At the AM05 level, Au2HgSnSeTe3 (Cm) shows an atomic volume of 31.4 Å3/atom.
According to LDA, Al5As3Se3 (No. 25) has an atomic volume of 23.2 Å3/atom.
According to PBEsol, Li2SrSe2 (No. 164) has an atomic volume of 22.5 Å3/atom.
At the SevenNet-l3i5 (machine-learned potential) level, Mg2BiSbO6 (No. 148) shows an atomic volume of 13.6 Å3/atom.
At the r²SCAN level, KC4N3 (No. 2) shows an atomic volume of 17.9 Å3/atom.
According to SG4, ordered Mg0.8Hg0.2O (No. 12) has an atomic volume of 10.4 Å3/atom.
At the HSE06 level, Eu2Ag6AlGa3 (P-6m2) shows an atomic volume of 20.9 Å3/atom.
At the r2SCAN+D4 level, zinc-blende ZnS shows an atomic volume of 19.3 Å3/atom. In the lab, it shows a volume of 19.84 Å³/atom (diffraction).
At the PBEsol level, BeCd2S3 (I-4m2) shows an atomic volume of 20.8 Å3/atom.
At the TPSS level, ZrGeO4 (No. 65) ((010) plane strained biaxially by -0.75%) shows an atomic volume of 11.3 Å3/atom. Measurements on unstrained ZrGeO4 (I41/a) find a volume of 10.41 Å³/atom (diffraction).
According to PET-OMat-S (machine-learned potential), rhombohedral Bi (R-3m) (-1.5% uniaxial strain along [1-100]) has an atomic volume of 36.5 Å3/atom. Measurements on unstrained Bi (R-3m) find a volume of 35.38 Å³/atom (diffraction).
According to r2SCAN+D3(BJ)+SOC, InAl2GaP2Sb2 (No. 6) has an atomic volume of 25.5 Å3/atom.
At the rVV10 level, Se2O (C2) (remark: doubtful: it relaxed to a cell whose proportions differ from the given one's by over 8%) shows an atomic volume of 20.0 Å3/atom.
According to HSE06, Ag2POF5 (No. 44) has an atomic volume of 16.9 Å3/atom.
At the HISS level, LiCuIn2Te4 (No. 82) shows an atomic volume of 31.3 Å3/atom.
At the PBEsol level, Nb2W3Ta4 (No. 164) shows an atomic volume of 16.8 Å3/atom.